DFT results

- CuZn<sub>2</sub>AlTe<sub>4</sub> in I-42m, #121, In<sub>Al</sub>, 1/5 substitution: PBEsol calculated largest spacing between adjacent energy levels near the Fermi level 1.016 eV, calculated E<sub>LUMO</sub> − E<sub>HOMO</sub> 1.016 eV
- Sn<sub>2</sub>GeSi<sub>3</sub>N<sub>8</sub> in Cm, #8, C<sub>N</sub> (site 1 of 6), 1/16 substitution: DD-PBE0 calculated largest spacing between adjacent energy levels near the Fermi level 1.084 eV, total spin moment per cell 1 μB, maximum atom-resolved spin moment 0.284 μB
- Cd2SnO4 in Pbam, Li substituting for Cd, 1 in 8: r2SCAN (remark: doubtful) calculated largest spacing between adjacent energy levels near the Fermi level 1.227 eV
- MgPb<sub>3</sub>S<sub>3</sub>Se in R3m, #160, Mg<sub>Pb</sub><sup>×</sup> (site 1 of 3), 32 atoms/cell: HSE06 calculated largest spacing between adjacent energy levels near the Fermi level 1.038 eV, calculated E<sub>LUMO</sub> − E<sub>HOMO</sub> 1.038 eV
- ZnGa<sub>4</sub>GeN<sub>6</sub> in Cm, #8, Ge<sub>N</sub><sup>×</sup> (site 3 of 4), 36 atoms/cell: HSE06 calculated largest spacing between adjacent energy levels near the Fermi level 0.514 eV, calculated E<sub>LUMO</sub> − E<sub>HOMO</sub> 0.514 eV, total spin moment per cell 1 μB, maximum atom-resolved spin moment 0.232 μB
- Tl3TaS4 in I-43m: SCAN+rVV10 calculated largest spacing between adjacent energy levels near the Fermi level 2.727 eV, calculated E<sub>LUMO</sub> − E<sub>HOMO</sub> 2.727 eV [experimental value: band gap = 2.6 eV]
- MgCdZn<sub>2</sub>Se<sub>4</sub> in I-42m, #121, Br<sub>Se</sub>, 1/16 substitution: r2SCAN+D4 calculated largest spacing between adjacent energy levels near the Fermi level 1.837 eV, calculated E<sub>LUMO</sub> − E<sub>HOMO</sub> 0.000 eV
- Sr<sub>2</sub>HfPtO<sub>6</sub> in C2/m, #12, Pt<sub>Sr</sub><sup>×</sup>, 30 atoms/cell: HSE06 calculated largest spacing between adjacent energy levels near the Fermi level 2.146 eV, calculated E<sub>LUMO</sub> − E<sub>HOMO</sub> 2.146 eV
- ZrSn3SSe7 in P1: evGW0@r2SCAN calculated largest spacing between adjacent energy levels near the Fermi level 0.503 eV, calculated E<sub>LUMO</sub> − E<sub>HOMO</sub> 0.503 eV
- Cu<sub>2</sub>ZnSnS<sub>3</sub>Se in P1, #1, As<sub>S</sub> (site 2 of 3), 1/12 substitution: r2SCAN+D3(BJ) calculated largest spacing between adjacent energy levels near the Fermi level 0.264 eV, calculated E<sub>LUMO</sub> − E<sub>HOMO</sub> 0.000 eV
- ordered In<sub>0.5</sub>Al<sub>0.5</sub>N in R3m, #160, In<sub>Al</sub><sup>×</sup> (site 2 of 2), 32 atoms/cell: GW (G0W0@r2SCAN) calculated largest spacing between adjacent energy levels near the Fermi level 1.356 eV, calculated E<sub>LUMO</sub> − E<sub>HOMO</sub> 1.356 eV [experimental value: In0.5Al0.5N (alloy, wurtzite, P63mc): optical gap = 2.56 eV (film, sputtered on sapphire, degenerate n-type 10^20-10^21 cm-3, Burstein-Moss shifted)]
- In<sub>5</sub>Ga<sub>3</sub>Te<sub>2</sub>Se<sub>6</sub> in P3m1, #156: r2SCAN+D3(BJ) calculated largest spacing between adjacent energy levels near the Fermi level 0.412 eV, calculated E<sub>LUMO</sub> − E<sub>HOMO</sub> 0.412 eV
- SrPb<sub>2</sub>F<sub>6</sub> in Immm, #71, V<sub>F</sub><sup>×</sup> (10-fold site), 36 atoms/cell: r2SCAN calculated largest spacing between adjacent energy levels near the Fermi level 3.289 eV, calculated E<sub>LUMO</sub> − E<sub>HOMO</sub> 0.900 eV
- MgGaAlSe<sub>2</sub>Te<sub>2</sub> in P1, #1, S<sub>Se</sub> (site 2 of 2), 25% S substitution: PBEsol calculated largest spacing between adjacent energy levels near the Fermi level 1.722 eV, calculated E<sub>LUMO</sub> − E<sub>HOMO</sub> 1.722 eV
- monoclinic HfO<sub>2</sub>: HSE06 calculated largest spacing between adjacent energy levels near the Fermi level 5.720 eV, calculated E<sub>LUMO</sub> − E<sub>HOMO</sub> 5.720 eV [experimental value: band gap = 5.9 eV]
- CdZn4O5 in I-4m2, Cu substituting for Zn (site 1 of 2), 1 in 20: HSE06 calculated largest spacing between adjacent energy levels near the Fermi level 1.810 eV, calculated E<sub>LUMO</sub> − E<sub>HOMO</sub> 1.810 eV, total spin moment per cell 1 μB, maximum atom-resolved spin moment 0.775 μB
- LuAlNb<sub>2</sub>O<sub>8</sub> in P1, #1: DD-PBE0 calculated largest spacing between adjacent energy levels near the Fermi level 5.679 eV, calculated E<sub>LUMO</sub> − E<sub>HOMO</sub> 5.679 eV
- Mg3Zn3S4Se2 in Cm, neutral Zn vacancy (site 2 of 3), 36-atom cell: r2SCAN0 calculated largest spacing between adjacent energy levels near the Fermi level 3.155 eV, calculated E<sub>LUMO</sub> − E<sub>HOMO</sub> 3.155 eV
- ZrSiC<sub>2</sub> in P3m1, #156, V<sub>Si</sub><sup>×</sup>, 36 atoms/cell: r2SCAN calculated largest spacing between adjacent energy levels near the Fermi level 0.941 eV, calculated E<sub>LUMO</sub> − E<sub>HOMO</sub> 0.000 eV
- In<sub>4</sub>Ga<sub>3</sub>AlN<sub>8</sub> in Cmm2, #35: r2SCAN0 calculated largest spacing between adjacent energy levels near the Fermi level 2.734 eV, calculated E<sub>LUMO</sub> − E<sub>HOMO</sub> 2.734 eV
- In<sub>6</sub>GaP<sub>7</sub> in R3, #146, Sb<sub>P</sub> (site 3 of 3), 1/14 substitution: r2SCAN calculated largest spacing between adjacent energy levels near the Fermi level 0.996 eV, calculated E<sub>LUMO</sub> − E<sub>HOMO</sub> 0.996 eV
- CaMg2MnSe4 in Fmmm, P substituting for Se (next to 1 Ca, 4 Mg and 1 Mn), 1 in 16: HSE06 calculated largest spacing between adjacent energy levels near the Fermi level 1.093 eV, calculated E<sub>LUMO</sub> − E<sub>HOMO</sub> 0.707 eV, total spin moment per cell 1 μB, maximum atom-resolved spin moment 4.555 μB
- rock salt SrO, Hf<sub>Sr</sub>, 1/16 substitution: HSE06 (remark: doubtful: the moment doesn't fit the electron count, so bands are partly filled on this k-mesh) calculated largest spacing between adjacent energy levels near the Fermi level 4.368 eV, calculated E<sub>LUMO</sub> − E<sub>HOMO</sub> 0.000 eV, total spin moment per cell 1 μB, maximum atom-resolved spin moment 0.053 μB [experimental value: undoped SrO (Fm-3m): band gap = 5.8 eV]
- CaSn<sub>2</sub>S<sub>4</sub> in Ama2, #40, Bi<sub>Sn</sub> (4-fold site), 25% Bi substitution: LDA calculated largest spacing between adjacent energy levels near the Fermi level 0.260 eV, calculated E<sub>LUMO</sub> − E<sub>HOMO</sub> 0.000 eV
- SrCaAgBi in F-43m, neutral Bi-on-Ca antisite, 32-atom cell: ωB97X (remark: doubtful: the k-mesh, or the interpolation on it, may be too coarse) calculated largest spacing between adjacent energy levels near the Fermi level 3.447 eV, calculated E<sub>LUMO</sub> − E<sub>HOMO</sub> 3.447 eV, total spin moment per cell 3 μB, maximum atom-resolved spin moment 0.239 μB
- BeZnTe2 in Cm, Cu substituting for Zn (site 2 of 2), 1 in 8: HSE06 calculated largest spacing between adjacent energy levels near the Fermi level 2.525 eV, calculated E<sub>LUMO</sub> − E<sub>HOMO</sub> 0.000 eV
- CdSnPAs in P1, S substituting for P, 1 in 10: HSE06 calculated largest spacing between adjacent energy levels near the Fermi level 0.558 eV, calculated E<sub>LUMO</sub> − E<sub>HOMO</sub> 0.000 eV
- AlB<sub>2</sub>P<sub>2</sub>As in Cmc2<sub>1</sub>, #36, B<sub>As</sub><sup>×</sup>, 72 atoms/cell: HSE06 calculated largest spacing between adjacent energy levels near the Fermi level 0.706 eV, calculated E<sub>LUMO</sub> − E<sub>HOMO</sub> 0.000 eV
- Bi<sub>5</sub>SbSe<sub>3</sub>Te<sub>6</sub>, Se<sub>Te</sub><sup>×</sup> (site 4 of 6) in a sheet, 30 atoms/cell: HISS+SOC calculated largest spacing between adjacent energy levels near the Fermi level 0.528 eV, calculated E<sub>LUMO</sub> − E<sub>HOMO</sub> 0.528 eV
- Al<sub>7</sub>P<sub>5</sub>As<sub>2</sub> in R3m, #160: HISS calculated largest spacing between adjacent energy levels near the Fermi level 2.210 eV, calculated E<sub>LUMO</sub> − E<sub>HOMO</sub> 2.210 eV
- VTaO4 in P2/c, neutral V vacancy, 24-atom cell: r2SCAN calculated largest spacing between adjacent energy levels near the Fermi level 1.134 eV, calculated E<sub>LUMO</sub> − E<sub>HOMO</sub> 0.212 eV
- Rb2OsO2F4 in C2/m, neutral Os vacancy, 36-atom cell: r2SCAN0 calculated largest spacing between adjacent energy levels near the Fermi level 1.481 eV, calculated E<sub>LUMO</sub> − E<sub>HOMO</sub> 0.000 eV, maximum atom-resolved spin moment 0.363 μB